Computed values

GGA-PBEsol gives FeNi8Au2 (C2/m) (on the lattice of FeNi8Cu2) a density of states within about 0.4 eV of the Fermi level of 1.081 states/eV per atom, a spin polarisation near the Fermi level of -46.94 % and a largest spin moment on one atom of 2.650 μB.
r²SCAN gives Pd3Ni3Ag2AuIn6 (R3) a formation energy of -0.3 eV/atom.
r²SCAN gives NbCu3 (Pm-3m) a density of states within about 0.2 eV of the Fermi level of 0.933 states/eV per atom, a mean Fermi velocity of 2.952 10⁵ m/s and a spin polarisation near the Fermi level of -24.69 %.
GGA-PBEsol predicts that PtTi (R-3m) has a formation energy of -0.6 eV/atom.
HSE predicts that Si2H2Cl4 (P2_1/c) (+1.5% uniaxial strain along [001], other dimensions held) (remark: doubtful) has an electron effective mass of 1.68 m_e.
r²SCAN gives ScNiNS (P4/mmm) a density of states within about 0.2 eV of the Fermi level of 0.366 states/eV per atom and a mean Fermi velocity of 5.826 10⁵ m/s.
In experiments on C10H10Cl4N2Pt (C2/m) at ambient pressure, the volume is 11.74 Å³/atom (173 K, diffraction). r²SCAN+rVV10+SOC predicts that C10H10Cl4N2Pt (C2/m) (at 6 GPa) has a volume of 10 Å³/atom.
MEAM (force field) gives MnCoNi4 (Pmmm) a shear modulus (Hill average) of 78.48 GPa, a Young's modulus (Hill average) of 206.8 GPa, a Poisson's ratio (Hill average) of 0.318, a longitudinal speed of sound in a polycrystal of 5.843 km/s, a transverse speed of sound in a polycrystal of 3.021 km/s and an elastic Debye temperature of 449.8 K.
r²SCAN+rVV10 predicts that ordered In0.5Ga0.5Sb0.75As0.25 (R3m) has a density of states within about 0.2 eV of the Fermi level of 0.056 states/eV per atom.
SevenNet-0 (machine-learned potential) predicts that Ba3Nb2TiO9 (P-3m1) has a formation energy of -2.9 eV/atom.
When unstrained LuTaO4 (P2/c) is measured, the volume is 11.92 Å³/atom (diffraction). PET-MAD-S 1.6+D3(BJ) (machine-learned potential) gives M'-lutetium tantalate (P2/c) (+0.75% biaxial strain in the (010) plane) a volume of 12 Å³/atom.
LDA predicts that Co2B3 (P6_3/mmc) has a volume of 8 Å³/atom.
vdW-DF3-opt2 gives Ag3Sn5 (Pmmm) (remark: doubtful: it includes the strain energy of another functional's geometry) a formation energy of 0.1 eV/atom.
v2-sregTM gives CsRhSe2 (R-3m) a calculated band gap of 1.0 eV.
GGA-PBEsol gives CsSrH3 (Pm-3m) (-1% uniaxial strain along [001]) (remark: without LO-TO splitting) a highest zone-center phonon of 1107 cm-1.
HISS gives GdZnSi (P-6m2) a magnetic moment of 2.4 μB/atom.
GGA-PBEsol gives inverse spinel magnesium orthotitanate (Imma) an electron effective mass of 1.43 m_e.
r²SCAN gives LuAsO3 (R3m) a volume of 16 Å³/atom.
MACE-MPA-0 (machine-learned potential) predicts that YTiPt6 (P4/mmm) has a lowest optical phonon at the zone centre (negative if imaginary) of 84.06 cm⁻¹.
r²SCAN+D4 gives C12H12Br2Cl2CuN2 (P-1) (-1.5% biaxial strain in the (001) plane) a magnetic moment of 0.0 μB/atom.
SOGGA11 predicts that PdCo2RhO6 (R3) (R3 order with 50% unlike pairs) (remark: doubtful: it includes the strain energy of another functional's geometry) has an energy relative to the R3 order with 100% unlike pairs of 1.566 meV/atom.
rVV10 predicts that AgSbS16F6 (C2/c) (at 1 GPa) (remark: doubtful: two programs disagree under rVV10) has an electron effective mass of 2.97 m_e.
r²SCAN gives HfVSi (P-62m) a formation energy of -0.7 eV/atom.
r²SCAN predicts that CdSnAsSb (Cc) (+1% uniaxial strain along [001]) has a volume of 32 Å³/atom.